Simulation summary

At the mBEEF level, KAuCdS2 (space group P2/c) shows a volume of 27.0 Å³ per atom.
At the PBEsol level, BaNiO3-type barium titanium selenide shows a volume of 24.7 Å³ per atom.
According to SevenNet-0 (machine-learned potential), Sc4Co3 (space group R-3m) has a volume of 17.3 Å³ per atom.
At the PET-OMAD-S (machine-learned potential) level, stannite Cu2HgSnS4 (pressurized to 4 GPa) shows a volume of 19.8 Å³ per atom.
According to rVV10, C6H3Cl3 (space group C2/c) has a volume of 14.1 Å³ per atom.
According to PET-OMAD-S (machine-learned potential), dimanganese boride (space group I4/mcm) (under uniaxial strain of +1.5% in the [100] direction) has a volume of 8.6 Å³ per atom. In the lab, unstrained Mn2B (I4/mcm) shows a volume of 9.29 Å³/atom (diffraction).
According to r2SCAN, SnPb4S2Te3 (space group I4mm) (+1.6% biaxial strain in the (001) plane) has a volume of 32.5 Å³ per atom.
According to r2SCAN, KRbSe2O8F2 (space group P1) (biaxial ε∥ = -2%, (010) plane) has a volume of 16.0 Å³ per atom.
At the MACE-MPA-0 (machine-learned potential) level, BaMg6Ag4 (space group P-6m2) shows a volume of 23.3 Å³ per atom.
According to PET-OMat-S (machine-learned potential), MgCd6S7 (space group R3m) (+1.5% biaxial strain in the (0001) plane) has a volume of 26.2 Å³ per atom.
At the PBEsol level, Fr2NaLiTe2 (space group P-4m2) shows a volume of 37.8 Å³ per atom.
According to r2SCAN, Nb4Mo8IrRh3 (space group Cm) (-3% biaxial strain in the (001) plane) has a volume of 15.2 Å³ per atom.
According to rVV10, C6H4F8N2O6 (space group P-1) (at 0.5 GPa) has a volume of 10.1 Å³ per atom. Experimentally, C6H4F8N2O6 (P-1) at ambient pressure has a volume of 11.69 Å³/atom (293 K, diffraction).
At the HSE06 level, TaFe2B (space group Cmcm) (remark: doubtful) shows a volume of 11.6 Å³ per atom.
At the r²SCAN+D3(BJ) level, SiNH6F (space group R3m) (pressurized to 0.5 GPa) shows a volume of 9.4 Å³ per atom.
According to HSE06, CsCaSbCl6 (space group P312) has a volume of 37.3 Å³ per atom.
According to LDA, nitrogen (space group Immm) (pressurized to 1.5 GPa) (remark: doubtful: it relaxed to a cell whose proportions differ from the given one's by over 8%) has a volume of 14.3 Å³ per atom.
At the r2SCAN level, CaCrIrGe2 (space group I-4m2) shows a volume of 18.1 Å³ per atom.
At the BEEF-vdW level, C40 molybdenum disilicide (biaxial ε∥ = +0.8%, (10-10) plane) shows a volume of 13.7 Å³ per atom. In experiments on unstrained MoSi2 (I4/mmm), the volume is 13.42 Å³/atom (diffraction).
At the HSE06 level, Ta7Ni (space group Im-3m) (biaxial ε∥ = +2.25%, (110) plane) shows a volume of 17.4 Å³ per atom.
At the r2SCAN level, Y3PdNiCuSi3 (space group P-6) shows a volume of 17.7 Å³ per atom.
According to r2SCAN, Zr3Pt2NiGe3 (space group P3m1) (biaxial ε∥ = -0.5%, (11-20) plane) has a volume of 18.6 Å³ per atom.
At the HSE06 level, PtCoO2 (space group R-3m) shows a volume of 10.2 Å³ per atom.
At the r2SCAN level, scheelite-type yttrium orthovanadate (space group I4_1/a) (pressurized to 1.5 GPa) shows a volume of 11.7 Å³ per atom. As measured, YVO4 (I41/amd) at ambient pressure has a volume of 13.28 Å³/atom (diffraction).
At the PBEsol level, Ti2FeIr2PdAl2 (space group P-4m2) shows a volume of 13.7 Å³ per atom.
According to rSCAN, tin(IV) selenide (space group Pbcn) has a volume of 29.8 Å³ per atom. Experimentally, SnSe2 (P-3m1) has a volume of 25.73 Å³/atom (diffraction).
According to r²SCAN+rVV10, C18H4I4N4S4 (space group P-1) (pressurized to 4 GPa) has a volume of 13.2 Å³ per atom.
According to r2SCAN, Au3AsS4 (space group I-42m) has a volume of 22.1 Å³ per atom.
At the r2SCAN level, WRuNi2Ge2 (space group P4mm) shows a volume of 13.3 Å³ per atom.
At the PBEsol level, BeHgSnSe4 (space group I-4) shows a volume of 25.3 Å³ per atom.
According to r²SCAN+D3(BJ), C6H11F6N2P (space group P21/c) (at 2 GPa) has a volume of 8.3 Å³ per atom. In the lab, C6H11F6N2P (P21/c) at ambient pressure shows a volume of 9.88 Å³/atom (173 K, diffraction).
At the HSE06 level, RhSnTe (space group P2_1/c) (biaxial ε∥ = +1.5%, (010) plane) shows a volume of 22.6 Å³ per atom.